{"formula": "Ti2AlC", "sg": "R3m", "xc": "DFT-PBEsol", "computed band-gap energy [eV]": 0.0, "experimental value": "Ti2AlC (MAX phase, P63/mmc): band gap = 0 eV (a metal, no gap)"}
{"formula": "orthorhombic VSi2", "sg": "Pnma, No. 62", "xc": "DFT-HSE06", "computed band-gap energy [eV]": 0.0, "experimental value": "VSi2 (P6222): band gap = 0 eV (a metal, no gap)"}
{"formula": "cubic Pd2AuTl", "sg": "Fm-3m, No. 225", "xc": "DFT-PBEsol", "computed band-gap energy [eV]": 0.0}
{"formula": "triclinic C6H10N4O", "sg": "P-1, No. 2", "case": "at 0.5 gigapascals", "xc": "DD-RSH-CAM", "computed band-gap energy [eV]": 7.4}
{"formula": "trigonal In3AlP2As2", "sg": "P3m1, No. 156", "xc": "DFT (LDA)", "computed band-gap energy [eV]": 0.2}
{"formula": "C4H8N2O4", "sg": "C2/m", "case": "+1.2% shear strain between [100] and [010]", "xc": "HSE06+D3", "computed band-gap energy [eV]": 4.4}
{"formula": "rhombohedral K4PdP2", "sg": "R-3m, No. 166", "xc": "DFT-HSE06", "computed band-gap energy [eV]": 0.0}
{"formula": "monoclinic Li2CdSiS2Se2", "sg": "Cc, No. 9", "case": "-0.75% (001) biaxial strain", "xc": "DFT-HSE06", "computed band-gap energy [eV]": 3.1}
{"formula": "monoclinic InAlPSb", "sg": "P21/m, No. 11", "case": "+2% (001) biaxial strain", "xc": "DFT (LDA)", "computed band-gap energy [eV]": 0.0}
{"formula": "trigonal Cd3Mg3S2Se4", "sg": "P3m1, No. 156", "case": "-3% strain along [11-20], no Poisson relaxation", "xc": "DFT-HSE06", "computed band-gap energy [eV]": 2.2}
{"formula": "monoclinic Cu2CdSnSe4", "sg": "C2, No. 5", "xc": "HSE06+D3(BJ)", "computed band-gap energy [eV]": 0.0, "experimental value": "Cu2CdSnSe4 (I-42m): band gap = 0.98 eV"}
{"formula": "monoclinic Sc2Sb2Se3Te3", "sg": "Pm, No. 6", "case": "at 2 gigapascals", "xc": "HSE06+D3", "computed band-gap energy [eV]": 0.6}
{"formula": "rhombohedral WMoO6", "sg": "R3m, No. 160", "xc": "DFT-PBEsol", "computed band-gap energy [eV]": 1.9}
{"formula": "monoclinic RuAg2O2F4", "sg": "C2/m, No. 12", "case": "-1% (010) biaxial strain", "xc": "TPSSh", "computed band-gap energy [eV]": 1.6}
{"formula": "tetragonal Co2ZrSi2", "sg": "I4/mmm, No. 139", "case": "-1.5% (100) biaxial strain", "xc": "HSEsol", "computed band-gap energy [eV]": 0.0}
{"formula": "titanite-type CaGe2O5", "sg": "C2/c, No. 15", "case": "+2.4% (100) biaxial strain", "xc": "DFT-HSE06", "computed band-gap energy [eV]": 4.1}
{"formula": "cubic Pb3GeO5", "sg": "P-43m, No. 215", "xc": "AK13", "computed band-gap energy [eV]": 2.4}
{"formula": "orthorhombic Ga5ScN6", "sg": "Pmm2, No. 25", "case": "same cell size and shape as Ga5AlN6", "xc": "DFT (LDA)", "computed band-gap energy [eV]": 2.5}
{"formula": "monoclinic Hf8Ir4As3P", "sg": "Cm, No. 8", "case": "same cell size and shape as Hf8Ni4As3P", "xc": "DFT-PBEsol", "computed band-gap energy [eV]": 0.0}
{"formula": "tetragonal ScSiGeTaO8", "sg": "I-4m2, No. 119", "case": "ε_biax = +2.4% in the (001) plane, all other strains zero", "xc": "r2SCAN+rVV10", "computed band-gap energy [eV]": 4.0}
{"formula": "tetragonal Rb2TiBrCl5", "sg": "I4mm, No. 107", "case": "+2.25% axial strain in the [110] direction", "xc": "DFT-HSE06", "computed band-gap energy [eV]": 3.1}
{"formula": "body-centered cubic Mo", "case": "+1.2% axial strain in the [001] direction", "xc": "DFT-HSE06", "computed band-gap energy [eV]": 0.0, "experimental value": "unstrained Mo (Im-3m): band gap = 0 eV (a metal, no gap)"}
{"formula": "hexagonal ZnSnSSe", "sg": "P63mc, No. 186", "case": "ε_biax = +1% in the (0001) plane, all other strains zero", "xc": "revM11", "computed band-gap energy [eV]": 5.2}
{"formula": "cubic NbFe4Rh", "sg": "F-43m, No. 216", "case": "magnetic configuration: parallel", "xc": "WC", "computed band-gap energy [eV]": 0.0}